Simulation summary

2H-AlP(10-10) slab, t_film = 16.8 Å; MS2; computed minimum vertical band gap: 2.389 eV [experimental value: bulk AlP (zincblende, F-43m): smallest direct gap = 3.63 eV (at zone centre, extrapolated to 0 K)]
WS2 (P63/mmc); r2SCAN meta-GGA; computed minimum vertical band gap: 1.964 eV [experimental value: smallest direct gap = 1.97 eV (roughly, as the A exciton's energy, at an unstated temperature, by spectroscopic ellipsometry, on exfoliated multilayer flakes)]
RbF(001) slab (Fm-3m), t_film = 13.7 Å; HSE06@PBE; computed minimum vertical band gap: 6.947 eV [experimental value: bulk RbF (NaCl structure, Fm-3m): band gap = 10.3 eV]
BaSrO2 (P4/mmm), (110) surface, 5.4 Å film; PBE0@PBE; computed minimum vertical band gap: 3.647 eV
CdCl2 (Pnnm), (001) surface, 5.8 Å film; HSE06 hybrid DFT; computed minimum vertical band gap: 3.850 eV [experimental value: bulk CdCl2 (R-3m): band gap = 6.4 eV (single crystal, near-normal-incidence reflectance)]
zinc-blende GaP (F-43m); PBEsol+D3(BJ); computed minimum vertical band gap: 1.868 eV [experimental value: smallest direct gap = 2.74 eV]
beta-ThCl4; HSE03; computed minimum vertical band gap: 5.164 eV
CsCNO (Pnma); HSE06@PBE; computed minimum vertical band gap: 5.885 eV
KI, slab model of the (001) surface, thickness ~11 Å, Cs replacing the outermost K atoms; HSE06@PBE; computed minimum vertical band gap: 4.677 eV
Ag4WO4 (I4/mmm); HSE06@PBE; computed minimum vertical band gap: 1.185 eV
InGaP2(100) slab (Pmn21), t_film = 6.0 Å; HSEsol; computed minimum vertical band gap: 2.178 eV [experimental value: bulk Ga0.5In0.5P (alloy, F-43m): band gap = 1.9 eV (298 K, direct, random alloy (disordered Ga/In))]
LiBeAs(100) slab (P4/nmm), t_film = 11.3 Å; HSE06@PBE; computed minimum vertical band gap: 2.307 eV
Al2NP(11-20) slab (P3m1), t_film = 5.2 Å; DFT (PBEsol); computed minimum vertical band gap: 1.592 eV
3R-MoSSe, 2D sheet, 2-layer stack; HSE03; computed minimum vertical band gap: 1.525 eV
Ga3AsSb2(100) slab (I-4m2), t_film = 6.3 Å; PBEsol+D3(BJ) (remark: doubtful: the gap is so narrow that the bands may be crossed or inverted); computed minimum vertical band gap: 0.336 eV
GeSiO4 (I41md); HSE06@PBE; computed minimum vertical band gap: 4.590 eV